r²SCAN+rVV10 run on Nd2BC (space group C2/m) finished: bulk modulus = 52 GPa
r2SCAN run on B2 TiFe finished: elastic constant (C11) = 426 GPa, elastic constant (C12) = 97.3 GPa, elastic constant (C44) = 93.1 GPa [experiment: C11 310 GPa (B2 (CsCl type), ultrasonic resonance and velocity), C12 86 GPa (B2 (CsCl type), ultrasonic resonance and velocity), C44 74.9 GPa (B2 (CsCl type), ultrasonic resonance and velocity)]